formula	space group	case	theory	remark	result	experiment
ordered Ga0.75Al0.25P	#121	-	DFT-r2SCAN	-	shear modulus μ 56 GPa; Young modulus 139 GPa	-
CoPt(111)	#51	-	DFT-r2SCAN	-	work function φ 4.99 eV	-
defect chalcopyrite manganese thiogallate	-	-	DFT-HSE06	-	computed E_g (direct) 3.50 eV; ρ 3.43 g/cm^3; formation energy with respect to competing phases -22 meV per atom	band gap 3.47 eV (single crystal, in the basal plane, spectroscopic ellipsometry); MnGa2S4 (α, C2/c): density 3.6 g/cm³ (X-ray density)
Li3Pd4Be16Al	#215	-	DFT-PBEsol	-	resistivity of a square wire of width 8 nm at 300 K 37.4 μΩ·cm	-
ordered Ba0.5Ca0.5Ag2	#191	spin-orbit: if heavy	DFT-r2SCAN	-	r2SCAN resistivity of a square wire of width 8 nm at 300 K, including any spin-orbit correction 24.0 μΩ·cm	-
ZnAlSbSe	#31	-	r2SCAN+rVV10	-	E_f -0.51 eV per atom	-
Pb2Te7O16	#143	-	DFT-HSE06	-	E_f -0.91 eV per atom	-
AgAl3Sb2Te2	#115	element: Ag	r2SCAN+rVV10, harmonic	-	RMS displacement of Ag along one axis at 298 K (r2SCAN) 0.171 angstrom	-
K3As7	#36	-	DFT-r2SCAN	-	E_f -0.40 eV per atom	-
BaPb4O5	#85	-	DFT-HSE06	-	magnetic moment per atom 0.00 μB/atom	-
Sr2AgInAsPH2	Pmna	-	DFT-HSE06	-	HSE06 frequency of the most intense IR mode 839 cm-1; IR intensity of the strongest mode (HSE06) 5159 km/mol per formula unit; ΣI_IR/V (all modes, HSE06) 79.24 km/mol per Å³; HSE06 intensity of the strongest IR band as a share of the total IR intensity 40 %; ω_max(Γ) in HSE06 without LO-TO splitting 943 cm-1	-
SrIr2P2	#154	-	DFT-r2SCAN	-	r2SCAN Boltzmann-transport lattice thermal conductivity κ_l along the best-conducting direction at 300 K 9.43 W/m·K	-
Ba5In2Se8	#63	-	r2SCAN+rVV10	-	ρ 5.02 g/cm^3; E_coh 4.31 eV per atom	-
ZnIn4SnN6	P21	-	Meep, on r2SCAN+rVV10 with the gap of HSE06	-	193 nm extinction ratio as a wire-grid polarizer 48.5 dB; wire grid polarizer transmission (193 nm) 28 %	-
Ag2Hg2AsI3	#115	temperature: 600	self-consistent phonons (a learned potential corrected by r2SCAN, on DFT's structure as the potential relaxed it when warm)	-	lowest static mode wavenumber in the superlattice at 600 K from SCPH using an r2SCAN-corrected machine-learned force field -5 cm-1; static frequency of the softest cell-doubling mode at 600 K (SCPH, r2SCAN-corrected potential) -5 cm-1; static-limit frequency of the softest q = 0 optical phonon at 600 K from SCPH with a machine-learned force field corrected to r²SCAN 16 cm-1; static frequency of the softest zone-centre optic mode, when that mode is polar, from SCPH at 600 K using an r²SCAN-corrected interatomic potential 16 cm-1; anharmonicity measure σ at 600 K from SCPH with an r2SCAN-corrected potential 0.55; SCPH lattice vibrational free energy at 600 K (r2SCAN-corrected machine-learned force field) -290.4 meV per atom	-
TlNbI3Br2Cl	#1	-	r2SCAN+rVV10	-	E_f -0.85 eV per atom	-
CoNi	I41/amd	-	DFT-r2SCAN	-	bulk modulus B_0 222 GPa	-
rubidium metasilicate	#176	-	DFT-r2SCAN	-	ρ 2.80 g/cm^3; formation energy with respect to competing phases 166 meV per atom; E_coh 4.78 eV per atom	-
BiInSe3(01-18)	#160	-	r2SCAN+rVV10	-	surface energy per unit area 0.41 J/m^2	-
Fe3NiPbSb12	#148	-	DFT-r2SCAN	-	magnetic moment per atom 0.00 μB/atom	-
Na4AgAlTe4	#61	-	r2SCAN+rVV10	-	E_f -0.80 eV per atom	-
YPd3O4	#223	-	DFT-PBEsol	-	ρ 8.15 g/cm^3; formation energy with respect to competing phases 103 meV per atom; total DOS at the Fermi energy 0.43 per eV per atom	-
yttrium tungstate	#2	-	DD-r2SCANH with spin-orbit coupling	-	offset of the lowest direct gap above the band gap computed with DD-r²SCANH 0.02 eV	-
BaBeI4	Pnma	-	r2SCAN+rVV10	-	E_f -1.33 eV per atom	-
PdSeS(001)	#19	-	r2SCAN+rVV10	-	valence band maximum below the vacuum level 5.05 eV	-
W2Mo2C3(10-10)	#194	-	DFT-PBEsol	-	surface energy per unit area 3.41 J/m^2	-
ordered Hg0.75Zn0.25S	#152	-	AMSET without the carriers' screening of phonons (r2SCAN's bands fitted to HSE06's, with spin-orbit coupling)	-	relative contribution of polar optical phonons to hole scattering in the pure crystal at 600 K 98 %; AMSET peak σS² along the most favorable axis divided by σS² along the least favorable axis at equal p-type doping and 600 K 2.7; maximum p-type power factor along the best axis at 600 K from AMSET 7.4 μW/(cm K²); AMSET-predicted p-type electrical conductivity at a carrier density of 10¹⁹ cm⁻³ and T = 600 K 5 S/cm; μ_p from AMSET at 600 K and 10¹⁹ holes/cm³ 3 cm2/V·s	-
CaCo2MnO6	#8	-	DFT-r2SCAN	the magnetic order is undecided	magnetic moment per atom 0.30 μB/atom	-
Ag2MgSnO4	C2/m	-	DFT-r2SCAN	-	ρ 6.57 g/cm^3; formation energy with respect to competing phases -39 meV per atom; E_coh 4.30 eV per atom	-
Bi3SnO7	#20	-	r2SCAN with the gap of HSE06, with independent particles	-	thin-film extinction coefficient (k) at λ = 365 nm 0.26; Re(ñ) of the film at 365 nm 2.51	-
Lu2GaSi	#38	-	DFT-r2SCAN	-	magnetic moment per atom 0.00 μB/atom	-
Sn(TeO3)2	P21/c	gap: G0W0	the Bethe-Salpeter equation (on r2SCAN's bands, from G0W0's gap)	-	computed E_opt (lowest bright exciton, QP gap from G0W0) 4.96 eV	-